Calculated properties

TiTa7Fe4Ir6Sn8 [P-4m2, #115]
functional: GGA-PBEsol
bulk modulus: 197 GPa

MnVO4 [Cm, #8]
functional: r2SCAN+U
bulk modulus: 102 GPa

Na2CdOF2 [I4/mmm, #139]
functional: r2SCAN+rVV10
bulk modulus: 84 GPa

Mn2GaC MAX phase [P63/mmc]
functional: r²SCAN
bulk modulus: 165 GPa

NbO(PO4) [P4/n, #85]
functional: r²SCAN
bulk modulus: 61 GPa

Co5Ge [C2/m, #12]
functional: r²SCAN
bulk modulus: 189 GPa

La2Be2GeSi [P-6m2]
functional: r²SCAN
bulk modulus: 82 GPa

V2Mn3Ge [P-3m1, #164]
functional: r²SCAN
bulk modulus: 113 GPa

TiMn2GeC [Cmcm, #63]
functional: r²SCAN
bulk modulus: 136 GPa

Er2Fe6Co6P7 [P-6, #174]
functional: r²SCAN
bulk modulus: 177 GPa

LaTm3Se3S3 [I213]
functional: r²SCAN
bulk modulus: 54 GPa

FePS3 [C2/m, #12]
functional: r2SCAN+rVV10
bulk modulus: 37 GPa
expt.: bulk modulus = 61.1 GPa (low-pressure layered honeycomb phase, monoclinic, synchrotron powder XRD)

Ta2Re2C3 [R-3m, #166]
functional: r²SCAN
bulk modulus: 317 GPa

Ga2V3S6 [P-3m1, #164]
functional: r²SCAN
bulk modulus: 34 GPa

MnFeCo [P-3m1, #164]
functional: r²SCAN
bulk modulus: 146 GPa

BaCdPF [P4/nmm, #129]
functional: r²SCAN
bulk modulus: 53 GPa

Fe21Al8O40 [P1]
functional: r2SCAN+U
bulk modulus: 181 GPa

Y3ScP4 [C2/m, #12]
functional: r²SCAN
bulk modulus: 92 GPa

Cu2AuSn [Pmmn, #59]
functional: GGA-PBEsol
bulk modulus: 124 GPa

Ag2BeF6 [P2/c, #13]
functional: r²SCAN
bulk modulus: 59 GPa

MgSO3·5H2O [P1]
functional: r2SCAN+rVV10
bulk modulus: 38 GPa

Fe6RhGaN2 [R-3m]
functional: r²SCAN
bulk modulus: 179 GPa

GeSb4Se4 [P-3m1]
functional: r2SCAN+rVV10
bulk modulus: 35 GPa

Mn3Ni24Sn5 [Pm-3m, #221]
functional: r²SCAN
bulk modulus: 181 GPa